1. tetragonal KCaBi (P4/nmm), start: HSE06: GW (G0W0@HSE06) computed energy band gap 1.96 eV
2. triclinic NaFe2O4 (P-1): r2SCAN computed E_g^dir 0.84 eV
3. triclinic C5H9O3NS (P1): r2SCAN+D4 volume per atom 9.1 Å³ per atom [observed: volume 9.70 Å³/atom (298 K, diffraction)]
4. rhombohedral Mg3VO4 (R-3m): r2SCAN maximum local magnetic moment 2.09 Bohr magnetons, μ_0M 0.00 T, energy advantage of parallel spin alignment over the best alternative arrangement -364 meV per magnetic atom